DFT results

We ran r²SCAN+D3(BJ) on orthorhombic Sb2Se3 [No. 62] ((100) in-plane biaxial strain of +3%) and found that its volume is 28.5 Å³ per atom. When unstrained Sb2Se3 (Pnma) is measured, the volume is 26.92 Å³/atom (diffraction).
We ran PBE on double perovskite Cs2InBiBr6 [No. 225] and found that its volume is 41.3 Å³ per atom.
When a 2D form of MgP2SnS6 (+1.6% equibiaxial in-plane strain) is calculated with PBEsol, the mean electron effective mass is 0.69 electron masses.
We ran B3LYP on h-ScN and found that its calculated band gap is 1.91 eV. As measured, ScN (rock salt, Fm-3m) has a band gap of 1.2 eV (ARPES).
When monoclinic LiScZr2O6 [No. 12] is calculated with PBEsol (remark: doubtful), the mean electron effective mass is 2.63 electron masses.
We ran PBE on rhombohedral In2CO [No. 160] and found that its formation energy is -0.06 eV per atom.
We ran PBEsol on orthorhombic Sr2Ca2Bi2O [No. 44] (remark: without LO-TO splitting) and found that its highest zone-center phonon frequency is 325 cm⁻¹.
We ran PBEsol on orthorhombic In2AlN2Sb [No. 44] and found that its volume is 18.8 Å³ per atom.
We ran MACE-MPA-0 (machine-learned potential) on tetragonal Cu2CdZnO4 [No. 123] and found that its formation energy is -0.82 eV per atom.
When orthorhombic WMo [No. 40] (+3.6% biaxial strain parallel to (010), zero out-of-plane strain) is calculated with PET-OMAD-S (machine-learned potential), the energy relative to the unstrained cell is 73.73 meV/atom and the mean in-plane stress, positive in tension is 19.32 GPa.
When orthorhombic Ta3NbC4 [No. 25] (+1.5% axial strain in the [001] direction) is calculated with LDA, the density of states within about 0.2 eV of the Fermi level is 0.802 states/eV per atom, the energy relative to the unstrained cell is 3.665 meV/atom and the uniaxial stress, positive in tension is 6.963 GPa.
We ran PBE on monoclinic Sc4YN5 [No. 12] and found that its volume is 12.2 Å³ per atom.
We ran r2SCAN on monoclinic GeSiO4 [No. 5] (C2 chemical order, 75% hetero-pairs) and found that its calculated band gap is 4.85 eV.
We ran PBEsol on CuAg7O4 [R-3m] and found that its formation energy is -0.12 eV per atom.
We ran PBEsol on monoclinic Ga3Al5N3As5 [No. 8] ((100) in-plane biaxial strain of +1.5%) and found that its lattice constant a is 23.10 Å, its lattice constant b is 3.868 Å, its lattice constant c is 6.735 Å, its density is 4.200 g/cm³, its mean distance to the nearest neighbour is 2.155 Å and its shortest distance from Ga to its first shell of neighbours is 1.935 Å.
When orthorhombic Ta2W2C3N [No. 42] ((001) in-plane biaxial strain of -3%) is calculated with PBE, the lattice constant a is 5.563 Å, the lattice constant b is 5.748 Å, the lattice constant c is 10.47 Å, the density is 15.47 g/cm³, the mean distance to the nearest neighbour is 2.176 Å and the shortest distance from N to its first shell of neighbours is 2.188 Å.
When zinc-blende HfC is calculated with PBE, the calculated band gap is 0.30 eV.
We ran PBE on trigonal WMoN2 [No. 164] (at 8 gigapascals) and found that its change in volume is -2.090 %.
We ran revPBE on rhombohedral AgFeC2O6 [No. 148] (remark: not the ground state) and found that its net magnetic moment is 0.50 μB per atom.
When tetragonal RbCuAlN2 [No. 115] ((001) in-plane biaxial strain of -0.5%) is calculated with PBE, the net magnetic moment is 0.13 μB per atom.
We ran PBE on rhombohedral InAlNSb [No. 160] and found that its volume is 22.3 Å³ per atom.
We ran LDA on hexagonal SbVSe4 [No. 187] (nonmagnetic calculation) and found that its density of states within about 0.4 eV of the Fermi level is 0.696 states/eV per atom and its energy relative to the ferromagnetic start is 17.17 meV per V atom.
We ran r2SCAN on orthorhombic SnGeO4 [No. 65] (-1.2% axial strain in the [010] direction) and found that its energy relative to the unstrained cell is 2.426 meV/atom and its uniaxial stress, positive in tension is -5.607 GPa.
When hexagonal WMoS4 [No. 187] (at 0.5 gigapascals) is calculated with rSCAN, the calculated band gap is 0.87 eV. In the lab, WMoS4 (alloy, P63/mmc) at ambient pressure shows a band gap of 1.4 eV (photoluminescence at ambient conditions).
We ran LDA on FeB-type HfSi (-1% axial strain in the [100] direction) and found that its density of states within about 0.2 eV of the Fermi level is 0.232 states/eV per atom.
When orthorhombic NiZnSn8 [No. 21] ((100) in-plane biaxial strain of +0.75%) is calculated with PBE, the volume is 25.1 Å³ per atom.
When NbMoN2 [P-3m1] is calculated with r2SCAN, the volume is 10.5 Å³ per atom.
When InGaAl2N4 [P-42m] is calculated with PBE, the volume is 12.1 Å³ per atom.
When orthorhombic TaOS [No. 31] is calculated with PBEsol, the volume is 15.3 Å³ per atom.
We ran r2SCAN on tetragonal BaSrHf2O6 [No. 123] (+1% axial strain in the [110] direction) and found that its mean transverse strain is -0.249 %.
When cubic perovskite KNbO3 ((001) in-plane biaxial strain of +1%) is calculated with CHGNet 0.3.0 (machine-learned potential), the energy relative to the unstrained cell is 3.153 meV/atom and the mean in-plane stress, positive in tension is 3.782 GPa.
We ran PBEsol on orthorhombic MoFeNi2 [No. 47] ((001) in-plane biaxial strain of +2%) and found that its density of states within about 0.4 eV of the Fermi level is 1.003 states/eV per atom, its largest spin moment on one atom is 2.279 μB, its energy relative to the unstrained cell is 13.01 meV/atom and its mean in-plane stress, positive in tension is 8.922 GPa.